DFT results

orthorhombic tungsten telluride / vdW-DF2 (remark: without LO-TO splitting) / highest phonon wavenumber at q = 0 (without LO–TO splitting) 210 cm-1
brucite Mg(OH)2 (P-3m1) / HSEsol (remark: without LO-TO splitting) / highest phonon wavenumber at q = 0 (without LO–TO splitting) 3864 cm-1; vs measured: highest zone-centre phonon = 3696 cm⁻¹ (brucite, powder, FTIR)
monoclinic perovskite bismuth manganite (C2/c) / PET-OMat, harmonic, on a structure that the potential relaxed and DFT didn't (remark: without LO-TO splitting) / highest phonon wavenumber at q = 0 (without LO–TO splitting) 551 cm-1; vs measured: highest zone-centre phonon = 635 cm⁻¹ (monoclinic distorted perovskite, single crystal, 300 K, Raman)
rock-salt lead(II) selenide (Fm-3m) / vdW-DF-cx (remark: without LO-TO splitting) / highest phonon wavenumber at q = 0 (without LO–TO splitting) 56 cm-1; vs measured: zone-centre TO phonon = 44 cm⁻¹ (NaCl type, 77 K)
K4Nb6O17 (tetrapotassium hexaniobate) (Pna21) / r2SCAN meta-GGA (remark: without LO-TO splitting) / highest phonon wavenumber at q = 0 (without LO–TO splitting) 918 cm-1
periclase (magnesia) / PET-MAD, harmonic, on a structure that the potential relaxed and DFT didn't (remark: without LO-TO splitting) / highest phonon wavenumber at q = 0 (without LO–TO splitting) 404 cm-1; vs measured: highest zone-centre phonon = 396.5 cm⁻¹ (rocksalt, single crystal, 295 K, infrared reflectance)
cadmium silicon phosphide chalcopyrite / PBEsol, harmonic, on the crystal relaxed again in that (remark: without LO-TO splitting) / highest phonon wavenumber at q = 0 (without LO–TO splitting) 476 cm-1
cryolite-type potassium hexafluoroyttrate (P21/c) / PBE+D3 (remark: without LO-TO splitting) / highest phonon wavenumber at q = 0 (without LO–TO splitting) 452 cm-1
cubic strontium chloride / DFT (PBE) (remark: without LO-TO splitting) / highest phonon wavenumber at q = 0 (without LO–TO splitting) 171 cm-1
zircon-type thulium orthophosphate / HSE06 hybrid DFT (remark: without LO-TO splitting) / highest phonon wavenumber at q = 0 (without LO–TO splitting) 1083 cm-1; vs measured: highest zone-centre phonon = 1065 cm⁻¹ (single crystal, 295 K, polarised Raman scattering)
rock-salt rubidium bromide / AM05 (remark: without LO-TO splitting) / highest phonon wavenumber at q = 0 (without LO–TO splitting) 74 cm-1; vs measured: RbBr (Fm-3m): highest zone-centre phonon = 88 cm⁻¹ (film, far-infrared transmission)
V2GeC MAX phase / r2SCAN meta-GGA (remark: without LO-TO splitting) / highest phonon wavenumber at q = 0 (without LO–TO splitting) 665 cm-1
rock-salt cobalt monoxide (Fm-3m) / BEEF-vdW (remark: without LO-TO splitting) / highest phonon wavenumber at q = 0 (without LO–TO splitting) 298 cm-1; vs measured: highest zone-centre phonon = 336 cm⁻¹ (at room temperature, by infrared reflectivity, on a single crystal)
delafossite copper gallium oxide / r2SCAN, harmonic (remark: without LO-TO splitting) / highest phonon wavenumber at q = 0 (without LO–TO splitting) 726 cm-1; vs measured: highest zone-centre phonon = 729 cm⁻¹ (rhombohedral delafossite, Raman spectroscopy)
chalcopyrite copper indium sulfide / LAK (remark: without LO-TO splitting) / highest phonon wavenumber at q = 0 (without LO–TO splitting) 314 cm-1; vs measured: highest zone-centre phonon = 328 cm⁻¹ (infrared spectroscopy)
YLF (lithium yttrium fluoride) / DFT (PBEsol) (remark: without LO-TO splitting) / highest phonon wavenumber at q = 0 (without LO–TO splitting) 453 cm-1; vs measured: highest zone-centre phonon = 447 cm⁻¹ (Raman)
1T-zirconium(IV) sulfide / r2SCAN meta-GGA (remark: without LO-TO splitting) / highest phonon wavenumber at q = 0 (without LO–TO splitting) 327 cm-1; vs measured: highest zone-centre phonon = 332.7 cm⁻¹ (1T trigonal (phase I), powder, Raman scattering)
2H-tungsten diselenide / revPBE+D3 (remark: without LO-TO splitting) / highest phonon wavenumber at q = 0 (without LO–TO splitting) 311 cm-1; vs measured: highest zone-centre phonon = 310 cm⁻¹ (resonant Raman scattering)
rhombohedral chromium(III) bromide / revPBE+D3 (remark: D3 may have made this false; without LO-TO splitting) / highest phonon wavenumber at q = 0 (without LO–TO splitting) 296 cm-1; vs measured: highest zone-centre phonon = 278 cm⁻¹ (rhombohedral BiI3 type, single crystal, Raman spectroscopy)
magnetite (Fe3O4) (Fd-3m) / vdW-DF-cx (remark: without LO-TO splitting) / highest phonon wavenumber at q = 0 (without LO–TO splitting) 624 cm-1; vs measured: highest zone-centre phonon = 670 cm⁻¹ (cubic spinel (above Verwey transition), single crystal, 150 K, polarized Raman scattering)
sulvanite (VCu3S4) / OFR2 (remark: without LO-TO splitting) / highest phonon wavenumber at q = 0 (without LO–TO splitting) 446 cm-1
stibnite-type bismuth trisulfide / vdW-DF3-opt2 (remark: without LO-TO splitting) / highest phonon wavenumber at q = 0 (without LO–TO splitting) 286 cm-1
trigonal lithium hexafluorozirconate / vdW-DF3-opt2 (remark: without LO-TO splitting) / highest phonon wavenumber at q = 0 (without LO–TO splitting) 569 cm-1
tetragonal AGS / DFT (PBE) (remark: without LO-TO splitting) / highest phonon wavenumber at q = 0 (without LO–TO splitting) 334 cm-1; vs measured: highest zone-centre phonon = 368 cm⁻¹ (a transverse E mode)